Calculated properties

Task: estimate the HSE06+D3 result for wurtzite BeTe.
Answer: calculated direct gap E$_{g}$^dir 3.67 eV, D$_{calc}$ 5.34 g/cm3 and energy above the convex hull of competing phases 7 meV atom⁻¹
When BeTe (F-43m) is measured, the smallest direct gap is 4.1 eV (298 K) and the density is 5.09 g/cm³.

Q: What does HSE give for zirconium tin oxide (ZrSnO$_{4}$) (Pca2$_{1}$)?
A: The calculated direct gap E$_{g}$^dir is 4.66 eV and the calculated band gap with SOC is 4.60 eV.

Q: What does r²SCAN0 give for strontium lutetium oxide (Sr$_{3}$Lu$_{4}$O$_{9}$) (P2/m)?
A: The calculated direct gap E$_{g}$^dir is 5.43 eV, the D$_{calc}$ is 6.34 g/cm3 and the energy above the convex hull of competing phases is 182 meV atom⁻¹.

Q: What does r²SCAN+U give for Ni2Ga2Ge2O9 (P-3c1)?
A: The calculated direct gap E$_{g}$^dir is 2.23 eV and the calculated band gap with SOC is 2.23 eV.

Q: What does HSE give for NdHO (F-43m) (remark: 4f levels left out)?
A: The calculated direct gap E$_{g}$^dir is 4.92 eV and the calculated band gap with SOC is 4.62 eV.

Q: What does HSE give for LiZrPtIn (F-43m)?
A: The calculated direct gap E$_{g}$^dir is 2.11 eV.

Q: What does r²SCAN+U+rVV10 give for nickel oxide (NiO$_{2}$) (C2/m)?
A: The calculated direct gap E$_{g}$^dir is 0.69 eV.

Task: estimate the HSE result for K$_{14}$TlY$_{10}$Sc$_{5}$S$_{30}$ (C2).
Answer: calculated direct gap E$_{g}$^dir 3.19 eV

Task: estimate the HSE result for cesium telluride (Cs$_{2}$Te$_{3}$) (Pnma).
Answer: calculated direct gap E$_{g}$^dir 1.44 eV, calculated band gap with SOC 1.37 eV, D$_{calc}$ 4.55 g/cm3 and energy above the convex hull of competing phases 6 meV atom⁻¹

Q: What does HSE give for lutetium carbide (Lu$_{4}$C$_{3}$) (I-43d)?
A: The calculated direct gap E$_{g}$^dir is 1.15 eV.

Task: estimate the HSEsol result for tin oxide (Sn$_{3}$O$_{4}$) (P2$_{1}$/c).
Answer: calculated direct gap E$_{g}$^dir 2.71 eV, D$_{calc}$ 6.26 g/cm3 and energy above the convex hull of competing phases 32 meV atom⁻¹

Q: What does r²SCAN give for strontium calcium magnesium telluride (Sr$_{4}$Ca$_{5}$MgTe$_{10}$) (R-3m)?
A: The calculated direct gap E$_{g}$^dir is 2.74 eV.

Task: estimate the HSE result for clinopyroxene-type LiVO$_{3}$.
Answer: calculated direct gap E$_{g}$^dir 4.76 eV
Experimentally, it has a band gap of 3.1 eV (powder, 295 K, diffuse reflectance).

Task: estimate the r²SCAN+rVV10 result for TlSbSe$_{2}$ (C2/c).
Answer: calculated direct gap E$_{g}$^dir 1.06 eV
In the lab, TlSbSe2 (monoclinic, P21) shows a band gap of 0.82 eV (single crystal).

Task: estimate the HSE result for tetragonal zircon BiVO$_{4}$.
Answer: calculated direct gap E$_{g}$^dir 3.74 eV

Q: What does HSE give for Cs$_{4}$ZnBeSn$_{2}$Te$_{8}$ (Cc)?
A: The calculated direct gap E$_{g}$^dir is 1.16 eV.

Q: What does HSE give for Tl$_{2}$CuCdScTe$_{4}$ (P3m1)?
A: The calculated direct gap E$_{g}$^dir is 1.51 eV.

Task: estimate the HSE result for TeSe4 (Cc).
Answer: calculated direct gap E$_{g}$^dir 1.33 eV
Measurements on Te0.2Se0.8 (alloy, P3121) find a band gap of 1.53 eV (film, transmittance and reflectance).

Task: estimate the HSE result for As2O5 (C2/c).
Answer: calculated direct gap E$_{g}$^dir 3.96 eV, D$_{calc}$ 4.75 g/cm3 and energy above the convex hull of competing phases 36 meV atom⁻¹
In the lab, As2O5 (amorphous) shows a density of 4.32 g/cm³ (298 K).

Task: estimate the HSE result for cesium magnesium hydride (CsMgH$_{3}$) (Pnma).
Answer: calculated direct gap E$_{g}$^dir 4.59 eV

Q: What does r²SCANh give for TiO$_{2}$-II (Pbcn)?
A: The calculated direct gap E$_{g}$^dir is 3.98 eV, the D$_{calc}$ is 4.37 g/cm3 and the energy above the convex hull of competing phases is 9 meV atom⁻¹.
When it is measured, the density is 4.39 g/cm³ (srilankite). When TiO2 (anatase, I41/amd) is measured, the smallest direct gap is 3.5 eV.

Task: estimate the r²SCAN+U result for CuReO4 (P3121).
Answer: calculated direct gap E$_{g}$^dir 2.23 eV and calculated band gap with SOC 2.14 eV

Task: estimate the HSE result for Lu$_{2}$NiB$_{3}$C$_{3}$Bi (R3).
Answer: calculated direct gap E$_{g}$^dir 0.83 eV

Q: What does r²SCAN+U give for Ag$_{2}$Ni$_{4}$MnFePd$_{2}$(PO$_{4}$)$_{6}$ (C2)?
A: The calculated direct gap E$_{g}$^dir is 1.46 eV.

Q: What does HSE give for Tl$_{2}$ZnSiTe$_{4}$ (I-42m)?
A: The calculated direct gap E$_{g}$^dir is 0.88 eV.

Q: What does HSE give for calcium oxide (CaO$_{2}$) (Cmce)?
A: The calculated direct gap E$_{g}$^dir is 5.21 eV.

Task: estimate the HSE result for Rb2GeBr6 (Fm-3m).
Answer: calculated direct gap E$_{g}$^dir 1.60 eV and calculated band gap with SOC 1.50 eV

Q: What does HSE give for NOF3 (R3m)?
A: The calculated direct gap E$_{g}$^dir is 7.97 eV.

Task: estimate the HSE result for SiBCP (P3m1).
Answer: calculated direct gap E$_{g}$^dir 3.44 eV

Task: estimate the HSE result for cesium vanadium oxide (Cs$_{3}$VO$_{4}$) (Pnma).
Answer: calculated direct gap E$_{g}$^dir 5.41 eV and calculated band gap with SOC 5.41 eV

Task: estimate the HSE result for scandium aluminum nitride (ScAlN$_{2}$) (R-3m).
Answer: calculated direct gap E$_{g}$^dir 3.87 eV

Q: What does r²SCAN give for BeP2 (P21/c)?
A: The calculated direct gap E$_{g}$^dir is 1.28 eV.